tetragonal ScCu$_{4}$P$_{2}$ (P4$_{2}$/mnm) was studied in DFT-r2SCAN, where its volume equals 13.3 Å³/atom.
tetragonal LiAlSe₂ (I4̄2d, no. 122) was studied in DFT-r2SCAN, where its volume equals 23.1 Å³/atom.
tetragonal Zr$_{4}$CoNi (I422) was studied in DFT-HSE06, where its volume equals 18.2 Å³/atom.
Within vdW-DF-cx, orthorhombic B$_{4}$N$_{2}$PAs (Pmm2) is found to have a volume of 12.4 Å³/atom.
tetragonal Rh$_{3}$CuAl$_{4}$ (P4/mmm) was studied in DFT-r2SCAN, where its volume equals 13.1 Å³/atom.
trigonal VMoSi$_{3}$C$_{5}$ (P3m1) was studied in PET-MAD-S 1.6 (machine-learned potential), where its volume equals 11.1 Å³/atom.
Within PET-OMat-S (machine-learned potential), tetragonal MgBeGe$_{2}$P$_{4}$ (I-4) is found to have a volume of 20.1 Å³/atom.
rhombohedral Pb$_{5}$Cd$_{2}$Se$_{2}$Te$_{5}$ (R3m) was studied in MACE-MPA-0 (machine-learned potential), where its volume equals 31.9 Å³/atom.
Sn2HgZnS4 (R3m) was studied in DFT-r2SCAN, where its volume equals 27.9 Å³/atom.
monoclinic Sr$_{3}$Cd$_{2}$P$_{4}$ (C2/m) was studied in PET-MAD-S 1.6 (machine-learned potential), where its volume equals 24.8 Å³/atom.
rhombohedral HfZr$_{3}$SiO$_{10}$ (R3m) was studied in SevenNet-0 (machine-learned potential), where its volume equals 10.7 Å³/atom.
Within rev-vdW-DF2, Ga3B4N4P3 (R3m) is found to have a volume of 11.4 Å³/atom.
SrTa2Nb2O11 (Cm) was studied in DFT-r2SCAN, where its volume equals 15.6 Å³/atom.
orthorhombic Ti$_{3}$ZrC$_{4}$ (Cmmm) was studied in MACE-MPA-0 (machine-learned potential), where its volume equals 11.0 Å³/atom.
Within PET-MAD-S 1.6+D3(BJ) (machine-learned potential), triclinic C$_{11}$H$_{6}$ClO$_{3}$P (P-1) (P = 4.5 GPa) is found to have a volume of 9.1 Å³/atom. Experimentally, C11H6ClO3P (P-1) at ambient pressure has a volume of 11.48 Å³/atom (143 K, diffraction).
Within HSEsol, tetragonal Ni$_{12}$AlAs$_{3}$ (P4/mmm) is found to have a volume of 10.7 Å³/atom.
Within MACE-MPA-0 (machine-learned potential), trigonal Sr$_{3}$PbHf$_{2}$O$_{9}$ (P-3m1) is found to have a volume of 14.6 Å³/atom.
Within PET-OMat-S (machine-learned potential), orthorhombic Sc$_{2}$S$_{3}$ (Fddd) is found to have a volume of 21.5 Å³/atom.
Within DFT-PBEsol, monoclinic Pt$_{3}$Si (biaxially strained by +1.5% in the (001) plane) is found to have a volume of 14.8 Å³/atom.
trigonal HfTiBr$_{6}$ (P-31m) (biaxially strained by +3% in the (11-20) plane) was studied in r2SCAN+D3(BJ), where its volume equals 30.7 Å³/atom.
Within r2SCAN+D3(BJ), triclinic C$_{10}$H$_{6}$N$_{2}$O$_{2}$ (P-1) is found to have a volume of 10.5 Å³/atom. When it is measured, the volume is 11.17 Å³/atom (293 K, diffraction).
Within EAM (force field), monoclinic Zr$_{2}$Ni$_{7}$ (C2/m) is found to have a volume of 12.4 Å³/atom. In experiments on Zr2Ni7 (C2/m), the volume is 12.76 Å³/atom (diffraction).
tetragonal K$_{2}$SrSb$_{2}$O$_{7}$ (I4/mmm) was studied in optB88-vdW, where its volume equals 14.9 Å³/atom.
orthorhombic MgGa$_{2}$SnN$_{4}$ (Pmm2) was studied in DFT (LDA), where its volume equals 12.5 Å³/atom.
monoclinic K$_{3}$Ag$_{2}$AuAs$_{2}$ (C2/m) (biaxially strained by -1.2% in the (001) plane) was studied in DFT-PBEsol, where its volume equals 26.3 Å³/atom.
Within DFT-r2SCAN, tetragonal Hg$_{8}$Ge (I4/mmm) is found to have a volume of 24.7 Å³/atom.
Within r2SCAN+D3(BJ), orthorhombic HfTaW$_{6}$S$_{12}$Se$_{4}$ (Imm2) (P = 2 GPa) is found to have a volume of 18.4 Å³/atom.
In5Ga3As5Sb3 (R3m) (-2.4% biaxial strain in the (0001) plane) was studied in CHGNet 0.3.0+D3(BJ) (machine-learned potential) (remark: doubtful: it relaxed to a cell whose proportions differ from the given one's by over 8%), where its volume equals 27.3 Å³/atom.
MnPt2Ni3 (Pmmm) was studied in DFT-PBEsol, where its volume equals 12.3 Å³/atom.
Within DFT-r2SCAN, tetragonal AgAlGeS$_{4}$ (I-4) is found to have a volume of 22.6 Å³/atom.
Within DFT (LDA), cubic YNiAu$_{4}$ (F-43m) is found to have a volume of 18.0 Å³/atom.
Within DFT-HSE06, CsKOsO4 (I-4) is found to have a volume of 26.6 Å³/atom.